{"compound": "ordered Ga0.5Al0.5As", "space_group": "C2/m, monoclinic", "method": "r2SCAN meta-GGA", "mean atomic volume [Å^3/atom]": 23}
{"compound": "Cd3HgSb4As3P", "space_group": "R3m", "method": "MACE-MPA-0 (machine-learned potential)", "mean atomic volume [Å^3/atom]": 27}
{"compound": "VRuRhPt", "space_group": "Pmmm, orthorhombic", "method": "GGA-PBEsol", "electronic density of states near the Fermi level (within about 0.2 eV) [states/eV per atom]": 0.579, "average electron speed at the Fermi level [10⁵ m/s]": 4.719, "Hill-averaged shear modulus G_H [GPa]": 188.6, "E_Hill [GPa]": 467.7, "polarization-averaged intraband plasma energy [eV]": 5.440, "ρ × λ (directional average) [10⁻¹⁶ Ω m²]": 9.782}
{"compound": "ordered Hf0.5Zr0.5Ni", "space_group": "Amm2, orthorhombic", "method": "HSE06 hybrid DFT", "computed energy band gap [eV]": 0.0}
{"compound": "Ag2Si", "space_group": "P4/nmm, tetragonal", "method": "DFT-LDA", "formation energy [eV/atom]": 0.2}
{"compound": "MnAuNi", "space_group": "I4mm", "method": "BLYP", "remark": "not the ground state", "formation energy [eV/atom]": -0.1}
{"compound": "SrMgPt2Ga4", "space_group": "Amm2, orthorhombic", "method": "PET-OMat-S (machine-learned potential)", "K_0 [GPa]": 63}
{"compound": "MgTe (magnesium telluride)", "space_group": "R3m, rhombohedral", "system": "+1% (0001) biaxial strain", "method": "r2SCAN meta-GGA", "lowest ω_opt(Γ) (< 0 if imaginary) [cm⁻¹]": 38.40, "directionally averaged lattice thermal conductivity κ_L at 300 K [W/m·K]": 15.29, "basal-plane (⊥ c) lattice thermal conductivity at T = 300 K [W/m·K]": 15.54, "c-axis lattice thermal conductivity at 300 K [W/m·K]": 14.80, "κ_l,avg (300 K, no isotope scattering) [W/m·K]": 16.30}
{"compound": "VPt2", "space_group": "Cmcm, orthorhombic", "method": "GGA-PBEsol", "mean atomic volume [Å^3/atom]": 14, "measured": "VPt2 (Immm): volume = 14.39 Å³/atom (diffraction)"}
{"compound": "Ru7Cu", "space_group": "Fm-3m, cubic", "method": "LAK", "mean atomic volume [Å^3/atom]": 14}
{"compound": "Fr2Au6Se3S", "space_group": "Cm, monoclinic", "method": "GGA-PBEsol", "mean atomic volume [Å^3/atom]": 30}
{"compound": "Sc2Au2CuAg", "space_group": "I4/mmm, tetragonal", "method": "GGA-PBEsol", "remark": "without LO-TO splitting", "highest optical phonon frequency at Γ [cm⁻¹]": 250}
{"compound": "Mg2GeSiN4", "space_group": "I-4, tetragonal", "method": "r2SCAN+D3(BJ)", "remark": "doubtful", "harmonic mean of the directional hole effective masses [m₀]": 1.399}
{"compound": "Ca4Rh2NiPdZn2", "space_group": "Cm, monoclinic", "method": "r2SCAN meta-GGA", "electronic density of states near the Fermi level (within about 0.4 eV) [states/eV per atom]": 0.437, "max. Γ phonon freq. (computed cell) [cm⁻¹]": 233.5, "enthalpy of mixing ΔH_mix from the Imm2 end members Ca2RhPdZn and Ca2RhNiZn [meV/atom]": 3.903}
{"compound": "YCo2Si2", "space_group": "I4/mmm, tetragonal", "method": "PBEsol+DMFT", "max. long-lived d moment (PM state) [μB]": 0.136, "instantaneous d-shell moment (maximum over sites) [μB]": 1.374, "quasiparticle mass enhancement": 1.247}
{"compound": "Mg2Cd3STe4", "space_group": "R3m, rhombohedral", "method": "GGA-PBEsol", "formation energy [eV/atom]": -0.6}
{"compound": "SrCaZr2O6", "space_group": "Imm2, orthorhombic", "method": "GGA-PBEsol", "remark": "doubtful", "harmonic mean of the directional hole effective masses [m₀]": 0.866}
{"compound": "2H-tungsten(IV) selenide", "method": "HISS+SOC", "computed E_g^dir [eV]": 1.718, "measured": "smallest direct gap = 1.71 eV (2H, 77 K, A exciton transition energy, exciton binding not added)"}
{"compound": "Cr2Pt3", "space_group": "I4/mmm, tetragonal", "system": "cell parameters taken from V2Pt3", "method": "GGA-PBEsol", "remark": "doubtful", "net spin moment [Bohr magnetons per atom]": 0.2}
{"compound": "YRhIn2", "space_group": "Cmcm", "system": "+1.6% biaxial strain in the (100) plane, other dimensions held", "method": "GGA-PBEsol", "electronic density of states near the Fermi level (within about 0.2 eV) [states/eV per atom]": 0.568, "E_strain [meV/atom]": 6.660, "mean biaxial stress (tension positive) [GPa]": 2.986}
{"compound": "Hg2SeTe", "space_group": "R3m", "system": "on the lattice of Cd2SeTe", "method": "GGA-PBEsol", "computed energy band gap [eV]": 0.0}
{"compound": "NaLiSrSiO4", "space_group": "I-4", "method": "GGA-PBEsol", "formation energy [eV/atom]": -2.6}
{"compound": "stannite Cu2CdSnTe4", "method": "r2SCAN+D3(BJ)", "mean atomic volume [Å^3/atom]": 30}
{"compound": "BaSr3H4P4", "space_group": "Imm2", "method": "PET-MAD-S 1.6 (machine-learned potential)", "lowest ω_opt(Γ) (< 0 if imaginary) [cm⁻¹]": -413.9}
{"compound": "MgMn3Se3Te", "space_group": "P3m1, trigonal", "method": "MACE-MPA-0 (machine-learned potential)", "remark": "not the ground state", "formation energy [eV/atom]": -0.6}
{"compound": "Ga4N3P", "space_group": "Cm, monoclinic", "method": "GGA-PBEsol", "K_0 [GPa]": 142}
{"compound": "ordered Ge0.125Si0.875", "space_group": "Cm, monoclinic", "system": "-2.4% (001) biaxial strain", "method": "DFT-LDA", "lowest ω_opt(Γ) (< 0 if imaginary) [cm⁻¹]": 84.93}
{"compound": "K2S (dipotassium monosulfide)", "space_group": "Fm-3m, cubic", "method": "DFT-LDA", "computed energy band gap [eV]": 2.2}
{"compound": "ScMnGe", "space_group": "P-62m", "method": "GGA-PBEsol", "net spin moment [Bohr magnetons per atom]": 0.7}
{"compound": "MoPd3", "space_group": "I4/mmm, tetragonal", "method": "LDA+SOC", "electronic density of states near the Fermi level (within about 0.2 eV) [states/eV per atom]": 0.759}
{"compound": "ZrRuNiAl", "space_group": "F-43m, cubic", "method": "HSE06 hybrid DFT", "lowest ω_opt(Γ) (< 0 if imaginary) [cm⁻¹]": 173.9}
{"compound": "In6WO12", "space_group": "R-3, rhombohedral", "system": "+1.5% (0001) biaxial strain", "method": "r2SCAN meta-GGA", "E_strain [meV/atom]": 4.509, "mean biaxial stress (tension positive) [GPa]": 3.807}